First-principles data

Formula  Space group  Case  Functional  Remark  Result  experimental value
InNF  C2/m  -  HSE06  doubtful  harmonic average of the effective mass of holes over crystal directions 1.595 m_e  -
hafnium diselenide  P6_3/mmc  -  optPBE-vdW  -  calculated minimum direct band gap 0.908 eV  HfSe2 (1T, P-3m1): smallest direct gap = 2.02 eV (reflectivity)
Ba-Pd-Cu-Ga compound BaPdCuGa  R3m  -  SevenNet-0 (machine-learned potential)  -  shear modulus (VRH average) 17.53 GPa; Young's modulus (Voigt–Reuss–Hill average) 47.16 GPa; elastic tensor component C11 95.31 GPa; elastic tensor component C12 52.89 GPa; elastic tensor component C13 28.05 GPa; elastic tensor component C33 65.61 GPa  -
NaErTe2  R-3m  -  TASK  -  net magnetic moment μ 0.73 μB per atom  -
ordered Mo2Si0.5Ge0.5  Pmc2_1  -  PBEsol  -  calculated density 9.135 g/cm3; ⟨d_NN⟩ 2.604 angstrom; a-axis lattice constant 4.199 angstrom; unit-cell parameter b 7.948 angstrom; cell parameter along the c axis 5.279 angstrom; average distance from the Mo site to its 13 nearest neighbors 2.811 angstrom  -
Ag2ZnSnSe2Te2  C2  -  r²SCAN  -  average volume per atom 29.1 Å³/atom  -
KLuTe2  P63/mmc  -  HSE06  -  elastic tensor component C33 51.92 GPa; elastic tensor component C44 16.57 GPa; Poisson's ratio ν_H in the Hill approximation 0.246; longitudinal wave speed c_L in a polycrystal 3.118 km s⁻¹; transverse acoustic velocity v_T in polycrystalline form 1.809 km s⁻¹; Debye characteristic temperature from elastic data 183.1 K  -
CaZn2O3  Immm  at 20 GPa  HSE06  -  first-shell O bond distance (max.) 2.035 angstrom; volume strain ε_V -11.27 %  -
GeBi2Te4  R-3m  -  vdW-DF-C09  -  calculated energy band gap 0.45 eV  band gap = 0.18 eV
Na4MgSi2Se6  C2  -  optB88-vdW  -  calculated minimum direct band gap 3.023 eV  band gap = 2.85 eV (UV-vis-NIR diffuse reflectance)
vanadium cobalt germanide VCo6Ge6  P6/mmm  -  PBEsol  -  electronic density of states near the Fermi level (within about 0.4 eV) 0.849 states/eV per atom; spin polarisation of the electronic states near the Fermi level 4.43 %; largest atomic spin magnetic moment 0.789 μB  -
Ti3Nb4N7  R-3m  at 6 GPa  r²SCAN  -  a-axis lattice constant 3.027 angstrom; cell parameter along the c axis 53.10 angstrom; calculated density 7.249 g/cm3; ⟨d_NN⟩ 2.148 angstrom  -